Simulation summary

At the r2SCAN+D3(BJ) level, 1T-titanium(IV) selenide shows a lattice constant a of 3.534 Å and a lattice constant c of 6.048 Å. Experimentally, it has a = 3.548, c = 5.998 Å (CdI2 type). At the PET-OMat-S (machine-learned potential) level, Fe5CoPt2Ni2 (Pmm2, no. 25) shows a shear modulus (Hill average) of 72.33 GPa and a Young's modulus (Hill average) of 183.1 GPa. According to DFT-HSE06, a sheet of Sb2SeTe2 (R3m) (2 layers) (remark: doubtful) has an electron affinity of 4.9 eV. At the PET-OMAD-S (machine-learned potential) level, delta-AuSn(10-10) surface (P63/mmc, no. 194) (11.3-Å-thick slab) shows a surface energy of 0.7 J/m². According to rigid-ion Morse (force field), Ti3SnO8 (C222, no. 21) has a shear modulus (Hill average) of 73.32 GPa, a Young's modulus (Hill average) of 194.0 GPa, an energy of mixing from SnO2 and TiO2 in the I41/amd structure of 5.001 meV/atom, a Poisson's ratio (Hill average) of 0.323, a longitudinal speed of sound in a polycrystal of 7.850 km/s and a transverse speed of sound in a polycrystal of 4.013 km/s. According to PBE+D3(BJ), W3VS8 (P-6m2, no. 187) has a density of states within about 0.4 eV of the Fermi level of 0.157 states/eV per atom, a spin polarisation near the Fermi level of -22.56 % and a largest spin moment on one atom of 0.728 μB. According to HSE06@PBE, a two-dimensional structure of PtO2 (platinic oxide) (P63mc, no. 186) (4 layers thick) (remark: doubtful) has an ionization potential of 8.0 eV. According to DFT-r2SCAN, a two-dimensional structure of ordered SnSe0.25S0.75 (Pm, no. 6) (thickness 1 layer) (remark: doubtful) has an ionization potential of 4.4 eV. At the DFT-PBE level, NbP (niobium monophosphide) (P-6m2, no. 187) shows a density of states within about 0.2 eV of the Fermi level of 0.252 states/eV per atom and a mean Fermi velocity of 3.165 10⁵ m/s. According to rVV10, ordered W0.5Mo0.5(100) surface (Cmmm, no. 65) (7.9-Å-thick slab) has a density of states within about 0.2 eV of the Fermi level of 1.318 states/eV per atom. According to MACE-MPA-0+D3(BJ) (machine-learned potential), Bi replacing Si (6-fold site) in gamma-trisilicon tetranitride (Fd-3m, no. 227) (site fraction 1/12) has a substitution energy of 9.0 eV. According to B3LYP, Br replacing Se in MoSeTe (P-6m2, no. 187) (site fraction 1/8) has a largest spin moment on one atom of 0.571 μB. According to PET-MAD-S 1.6+D3(BJ) (machine-learned potential), W2MoS4Se2 (Cm) has a bulk modulus of 54 GPa. According to PBE+D3(BJ), a two-dimensional structure of ordered In0.5Ga0.5S (P63mc, no. 186) (thickness 1 layer) has a mean distance to the nearest neighbour of 2.443 Å, a height between the outermost atoms of 4.949 Å and a lattice constant a of 3.719 Å. At the DFT-PBE level, Sr2HfZrO6 (I4/m, no. 87) (remark: doubtful: it includes the strain energy of another functional's geometry) shows an energy of formation of -3.3 eV per atom. According to DFT-PBEsol, a neutral vacant O site (site 4 of 5) in Y2GeSiO7 (Cm, no. 8) (33-atom simulation cell) has a largest shift of a host atom of 0.286 Å. At the DFT-PBE level, C replacing N in cubic zirconium(III) nitride (site fraction 1/16) shows a substitution energy of 1.3 eV. According to HSE06@PBE, a two-dimensional structure of PtSTe (remark: doubtful) has an electron affinity of 5.1 eV. According to DFT (LDA), AcOBr (actinium oxybromide) (P4/nmm, no. 129) has a volume of 22 Å³ per atom. In experiments on it, the volume is 22.62 Å³/atom (diffraction). At the DFT-PBEsol level, neutral interstitial Cu in AgYO2 (P63/mmc, no. 194) (vs. pure elements, 32 atoms/cell) shows a defect formation energy of 2.1 eV. At the DFT (LDA) level, In2AlSb3(11-20) surface (P3m1, no. 156) (4.5-Å-thick slab) shows a theoretical band gap of 1.2 eV. At the DFT-PBEsol level, CoNi(11-20) surface (R-3m, no. 166) (6.1-Å-thick slab) shows a surface energy of 2.8 J/m². At the EAM (force field) level, TiPtNiAl3 (Amm2, no. 38) (remark: doubtful: it relaxed to a cell whose proportions differ from the given one's by over 8%) shows a lowest optical phonon at the zone centre (negative if imaginary) of 100.7 cm⁻¹. According to GFN1-xTB (tight binding), Cu4I3Br (P-43m) has a longitudinal speed of sound in a polycrystal of 3.792 km/s, a transverse speed of sound in a polycrystal of 1.785 km/s and an elastic Debye temperature of 195.9 K. At the DFT-PBEsol level, CsCl-type LiAg shows a density of states within about 0.4 eV of the Fermi level of 0.288 states/eV per atom, a shear modulus (Hill average) of 13.01 GPa, a Young's modulus (Hill average) of 35.92 GPa, a highest zone-centre vibration of the computed cell of 391.8 cm⁻¹ and a Poisson's ratio (Hill average) of 0.381. According to SevenNet-l3i5 (machine-learned potential), Zn substituting for Ga in GaAl7 (Cmmm) (1 in 4) has a substitution energy of -0.1 eV. According to DFT-PBEsol, a neutral Sn-on-Pb antisite (site 1 of 2) in Pb4SnSe5 (C2/m) (30-atom cell) has a mean outward shift of the defect site's first shell of neighbours of -0.051 Å and a largest shift of a host atom of 0.053 Å. At the rev-vdW-DF2 level, a two-dimensional structure of PdBr2 (palladous bromide) (R-3m, no. 166) (thickness 1 layer) shows a density of states within about 0.2 eV of the Fermi level of 2.105 states/eV per atom. According to HSE03, ordered Zr0.5Ti0.5O2(100) surface (I-4m2, no. 119) (7.8-Å-thick slab) has an ionization potential of 7.7 eV. At the rigid-ion Morse (force field) level, Li4SiO4 (tetralithium silicate) (Cmcm, no. 63) shows a shear modulus (Hill average) of 44.26 GPa, a Young's modulus (Hill average) of 118.2 GPa, a highest zone-centre vibration of the computed cell of 911.6 cm⁻¹, a Poisson's ratio (Hill average) of 0.336, a longitudinal speed of sound in a polycrystal of 8.647 km/s and a transverse speed of sound in a polycrystal of 4.298 km/s. Experimentally, Li4SiO4 (P21/m) has a Young's modulus of 138 GPa (ceramic) and a Poisson's ratio of 0.24 (polycrystal, 293 K, 10% porosity). According to MACE-MPA-0 (machine-learned potential), RuCoAl2(110) surface (P4/mmm, no. 123) (4.1-Å-thick slab) has a surface energy of 2.1 J/m². According to DFT-PBE, Ga substituting for Si in NbWCSi (Pmm2) (1 in 8) (remark: doubtful: it includes the strain energy of another functional's geometry) has a substitution energy of 0.3 eV.